Simulation summary

* AlB2P3 (P3m1): WC calculated direct gap Eg,dir 1.460 eV
* SrCaHf2N4 (P4mm): WC calculated direct gap Eg,dir 1.538 eV
* Ca3P2O8 (C2/m): r²SCAN+D3(BJ)-ATM calculated direct gap Eg,dir 6.338 eV
* ilmenite-type ZnGeO3, biaxially strained by +2.4% in the (0001) plane: DSH calculated direct gap Eg,dir 5.237 eV
* lithium niobium oxide (LiNb3O8) (No. 15): HISS calculated direct gap Eg,dir 5.355 eV, harmonic average of the effective mass of holes over crystal directions 1.858 mₑ [lab value: LiNb3O8 (P21/c): band gap = 3.71 eV (powder, diffuse reflectance)]
* lutetium scandium oxide (LuScO4) (No. 8), using the LuYO4 cell parameters: HSE calculated direct gap Eg,dir 5.323 eV
* BaAg2GeSSe3 (P1), -1% uniaxial strain along [100]: HSE calculated direct gap Eg,dir 1.425 eV, elastic strain energy 0.350 meV/atom, tension-positive uniaxial stress -0.418 GPa
* ordered Mg0.4Cd0.6S (No. 44): HISS calculated direct gap Eg,dir 3.232 eV
* AgYSSe (R3m): HISS calculated direct gap Eg,dir 3.680 eV, harmonic average of the effective mass of holes over crystal directions 0.361 mₑ, elastic stiffness c11 117.4 GPa, elastic stiffness c12 50.51 GPa, elastic stiffness c13 41.93 GPa, elastic stiffness c33 74.75 GPa
* OI-HfO2: MS-PBEl calculated direct gap Eg,dir 4.770 eV [lab value: HfO2 (phase not stated): smallest direct gap = 5.9 eV]
* Ga3B4P7 (No. 119), 6 GPa: AM05 calculated direct gap Eg,dir 0.204 eV
* beta-Zn2P2O7: HSE calculated direct gap Eg,dir 6.456 eV
* ordered BaSe0.8Te0.2 (No. 87), using the Sr5Se4Te cell parameters: LDA (VWN) calculated direct gap Eg,dir 1.389 eV
* RbNa2SbO4 (No. 121), biaxially strained by +3% in the (001) plane: HSE calculated direct gap Eg,dir 4.342 eV
* Hf3Pt2SSe9 (No. 156), +0.5% uniaxial strain parallel to [1-100]: HSE calculated direct gap Eg,dir 1.612 eV
* ordered Mg0.2Hg0.8S0.2Te0.8 (No. 119), biaxially strained by +0.75% in the (001) plane: B3PW91 calculated direct gap Eg,dir 0.631 eV
* ordered Mg0.25Cd0.75Te (No. 156), +2% uniaxial strain parallel to [1-100]: HSE calculated direct gap Eg,dir 1.758 eV, elastic strain energy 1.723 meV/atom, tension-positive uniaxial stress 0.801 GPa
* calcium copper oxide (CaCu2O4) (No. 53): DD-r²SCANH calculated direct gap Eg,dir 2.653 eV
* Ruddlesden-Popper Ba2SnO4, uniaxial [110] strain of +2%, laterally clamped: AM05 calculated direct gap Eg,dir 2.995 eV
* rubidium zinc phosphide (RbZnP) (No. 187), using the KZnP cell parameters: DSH calculated direct gap Eg,dir 2.030 eV
* β-HfMo2O8: DFT-LDA calculated direct gap Eg,dir 2.974 eV
* ordered Mg0.75Cd0.25Se0.5Te0.5 (No. 160): M06-SX calculated direct gap Eg,dir 2.186 eV
* KSbS2 (No. 164): DFT-LDA calculated direct gap Eg,dir 1.169 eV [lab value: KSbS2 (C2/c): band gap = 1.67 eV (polycrystal, 300 K, database entry flagged as not calculated)]
* TiGe2O6 (P-31m): r²SCAN calculated direct gap Eg,dir 2.896 eV
* chalcopyrite CuAlTe2, (100)-plane biaxial strain: +3%, cell clamped out of plane: r²SCAN0 calculated direct gap Eg,dir 2.899 eV, elastic strain energy 17.14 meV/atom, mean in-plane stress (negative in compression) 3.256 GPa [lab value: unstrained CuAlTe2 (I-42d): band gap = 2.06 eV]
* calcium magnesium selenide (CaMg3Se4) (No. 8), 1 GPa: TM calculated direct gap Eg,dir 2.066 eV
* Rb2Ca2SbBi (No. 99), +3% uniaxial strain parallel to [100]: DFT-LDA calculated direct gap Eg,dir 1.341 eV
* magnesium cadmium zinc telluride (Mg2CdZn3Te6) (No. 156), (0001)-plane biaxial strain: +2.4%, cell clamped out of plane: mTASK calculated direct gap Eg,dir 2.389 eV
* Cd2GeTe4 (No. 82), using the Hg2GeTe4 cell parameters: WC calculated direct gap Eg,dir 0.511 eV
* TlGaSSe (No. 12), uniaxial [100] strain of +3%, laterally clamped: MS2 calculated direct gap Eg,dir 1.002 eV
* Ga2AlAs3 (I-4m2): HSE calculated direct gap Eg,dir 1.772 eV
* sodium lithium tin oxide (Na2Li2SnO4) (No. 12): DD-r²SCANH calculated direct gap Eg,dir 5.662 eV